Simulation summary

## GaAl2 (space group I4/mmm)
PET-OMAD-S (machine-learned potential) results
average volume per atom: 16.5 Å3/atom

## Se5S (space group C2)
PBE+D3(BJ) results
average volume per atom: 24.1 Å3/atom

## manganese (Mn) (space group I4/mmm)
WC results
average volume per atom: 10.7 Å3/atom
observed: Mn (I-43m): volume = 12.21 Å³/atom (298 K, diffraction)

## Hf3Ni2Si3 (space group Cmcm), +1.5% biaxial strain in the (001) plane
PET-OMat-S (machine-learned potential) results
average volume per atom: 15.6 Å3/atom
observed: unstrained Hf3Ni2Si3 (Cmcm): volume = 15.35 Å³/atom (diffraction)